DFT results

compound & symmetry & case & functional & cell volume per atom [Å³/atom] & measured \\
\hline
eta2-AlCu & C2/m & +1.6% uniaxial strain along [100] & PET-OMAD-S (machine-learned potential) & 13.7 & unstrained AlCu (C2/m): volume = 14.03 Å³/atom (diffraction) \\
LiCuZrS3 & Cmcm & +2.25% biaxial strain in the (001) plane & PET-MAD-S 1.6+D3(BJ) (machine-learned potential) & 18.5 & - \\
Sn2GeSeTe2 & P-3m1, trigonal & -0.5% (10-10) biaxial strain & DFT-PBE & 28.9 & - \\
Ge2SbGaTe5 & P3m1, trigonal & +0.75% (0001) biaxial strain & DFT (LDA) & 27.4 & - \\
Ge2OF2 & C2/m, monoclinic & -0.5% (001) biaxial strain & rev-vdW-DF2 & 16.1 & - \\
chromium manganese zinc carbide (Cr3Mn3Zn2C2) & P-4m2, tetragonal & - & SevenNet-0 (machine-learned potential) & 11.5 & - \\
HfNi3B4 & P63/m & - & DFT-PBE & 9.4 & - \\
iridium vanadium oxide (Ir3VO6) & R3, rhombohedral & - & DFT-PBE & 11.0 & - \\